{"formula": "rhombohedral FeMnO3", "sg": "No. 148", "xc": "r2SCAN meta-GGA", "largest atom-resolved magnetic moment [μ_B]": 3.62, "magnetisation μ0M [T]": 0.24, "abs(P(EF)) [%]": 100, "energy advantage of parallel spin alignment over the best alternative arrangement [meV per magnetic atom]": -218}
{"formula": "ThBe2C2", "sg": "Fddd", "xc": "DFT (PBE)", "ΔHf [eV per atom]": -0.1}
{"formula": "triclinic Cr2SrBa2O8", "sg": "No. 1", "xc": "r²SCAN+U fit to orders, Monte Carlo", "Curie temperature from exchange parameters fitted to energies of magnetic configurations [K]": 16}
{"formula": "monoclinic RuCoBr6", "sg": "No. 5", "xc": "r²SCAN+U", "ΔHf [eV per atom]": -0.5}
{"formula": "monoclinic Cu3Ca2O6", "sg": "No. 12", "xc": "DFT (PBEsol)", "ΔHf [eV per atom]": -1.5}
{"formula": "monoclinic HgB2O3F2", "sg": "No. 5", "xc": "r²SCAN+rVV10", "V/N [Å³ per atom]": 9}
{"formula": "Na2MoO3", "sg": "C2/m", "xc": "r2SCAN meta-GGA", "V/N [Å³ per atom]": 12}
{"formula": "rhombohedral InZn2NaSe4", "sg": "No. 166", "xc": "G0W0 with the Wannier-Mott model (from r²SCAN)", "lowest direct excitonic transition energy from G₀W₀ and the Bethe–Salpeter equation [eV]": 2.38}
{"formula": "monoclinic CsBSe3", "sg": "No. 14", "xc": "HSE06 hybrid DFT", "computed energy gap [eV]": 2.6}
{"formula": "orthorhombic RuFeKF7", "sg": "No. 74", "xc": "r2SCAN meta-GGA", "maximum altermagnetic splitting ΔE_max [eV]": 0.21, "average altermagnetic spin splitting [eV]": 0.052, "energy of the lowest non-altermagnetic order relative to the lowest altermagnetic order [meV per magnetic atom]": 7.3}
{"formula": "trigonal Fe2SrSi2O8", "sg": "No. 147", "xc": "r²SCAN+U", "magnetic moment [Bohr magnetons per atom]": 0.0}
{"formula": "trigonal Ag4Cs4Te3Cl2", "sg": "No. 156", "xc": "r2SCAN meta-GGA", "magnetic moment [Bohr magnetons per atom]": 0.0}
{"formula": "orthorhombic SnMnBr4", "sg": "No. 18", "xc": "r²SCAN+U+rVV10", "largest atom-resolved magnetic moment [μ_B]": 4.54, "magnetisation μ0M [T]": 0.00, "energy advantage of parallel spin alignment over the best alternative arrangement [meV per magnetic atom]": -14}
{"formula": "rhombohedral yttrium fluorosulfide", "sg": "No. 166", "xc": "DFT (PBE)", "V/N [Å³ per atom]": 20, "lab value": "YSF (P63/mmc): volume = 19.75 Å³/atom (diffraction)"}
{"formula": "hexagonal lanthanum iodide", "sg": "No. 176", "xc": "DFT (PBEsol)", "calculated density [g/cm3]": 5.68, "lab value": "LaI3 (orthorhombic, Cmcm): density = 5.6 g/cm³ (298 K)"}
{"formula": "triclinic Al3ZnSiN5", "sg": "No. 1", "xc": "r2SCAN meta-GGA", "ΔHf [eV per atom]": -1.4}
{"formula": "trigonal ZrK2As2Se6", "sg": "No. 147", "xc": "r²SCAN+rVV10", "V/N [Å³ per atom]": 29}
{"formula": "monoclinic TiScLiO4", "sg": "No. 5", "xc": "r²SCANh", "computed energy gap [eV]": 3.9}
{"formula": "Co2O3", "sg": "R-3c", "xc": "PBE+U", "calculated density [g/cm3]": 6.30, "lab value": "Co2O3 (phase not stated): density = 5.18 g/cm³ (288 to 298 K)"}
{"formula": "triclinic Pr10Si6O20CN6", "sg": "No. 2", "xc": "HSE06 hybrid DFT", "remark": "4f levels left out", "computed energy gap [eV]": 4.9}
{"formula": "orthorhombic CoMg2O3", "sg": "No. 71", "case": "u: 7.9, double counting: following, kelvin: 600", "xc": "PBEsol+DMFT at 600 K with U = 7.9 eV, paramagnetic", "PM-state E_gap (DMFT) [eV]": 4.7, "largest screened local moment along one axis from paramagnetic DMFT [μ_B]": 2.9, "maximum DMFT instantaneous local moment √⟨m_z²⟩ [μ_B]": 2.89}
{"formula": "Pb5Ge3O11", "sg": "P-6", "xc": "r2SCAN meta-GGA", "ΔHf [eV per atom]": -1.6}
{"formula": "cubic silver oxide", "xc": "r2SCAN meta-GGA", "V/N [Å³ per atom]": 18, "lab value": "volume = 17.98 Å³/atom (diffraction)"}
{"formula": "tetragonal ThPbO4", "sg": "No. 88", "xc": "HSE06 hybrid DFT", "computed lowest direct bandgap [eV]": 3.02, "calculated density [g/cm3]": 9.70, "E_hull (compound itself excluded from the hull) [meV per atom]": 51}
{"formula": "monoclinic ReFeRbO5", "sg": "No. 12", "xc": "r²SCAN+U", "largest atom-resolved magnetic moment [μ_B]": 3.71, "magnetisation μ0M [T]": 0.00, "energy advantage of parallel spin alignment over the best alternative arrangement [meV per magnetic atom]": -25}
{"formula": "tetragonal potassium ferrite", "sg": "No. 92", "xc": "r²SCAN+U", "V/N [Å³ per atom]": 16, "lab value": "KFeO2 (Pbca): volume = 15.55 Å³/atom (diffraction)"}
{"formula": "AlH3", "sg": "Cmcm", "xc": "r2SCAN meta-GGA", "V/N [Å³ per atom]": 10, "lab value": "AlH3 (Pnnm): volume = 9.52 Å³/atom (293 K, diffraction)"}
{"formula": "BeZn2As2", "sg": "P-4m2", "xc": "r2SCAN meta-GGA", "magnetic moment [Bohr magnetons per atom]": 0.0}
{"formula": "Y7Ni4As6", "sg": "P-3m1", "xc": "the learned potential PET-OMATPES, at its own relaxed structure and not DFT's", "volume of the structure optimised with an ML potential alone [Å³ per atom]": 20.94, "formation energy after relaxation with a machine-learned potential only [eV per atom]": -1.302, "energy relative to competing phases after MLIP-only relaxation [meV per atom]": 85}
{"formula": "monoclinic LuRbF4", "sg": "No. 11", "xc": "r2SCAN meta-GGA", "calculated density [g/cm3]": 6.43, "E_hull (compound itself excluded from the hull) [meV per atom]": 50, "crystal binding energy relative to isolated atoms [eV per atom]": 5.31}
{"formula": "rhombohedral LuNaO2", "sg": "No. 166", "xc": "G0W0 with the Bethe-Salpeter equation (from r²SCAN)", "computed G0W0+BSE optical gap [eV]": 5.92, "lowest direct excitonic transition energy from G₀W₀ and the Bethe–Salpeter equation [eV]": 5.92, "computed exciton binding energy included in the optical gap [eV]": 0.53}
{"formula": "TiPO3F3", "sg": "P21/c", "xc": "r²SCAN+rVV10", "ΔHf [eV per atom]": -3.1}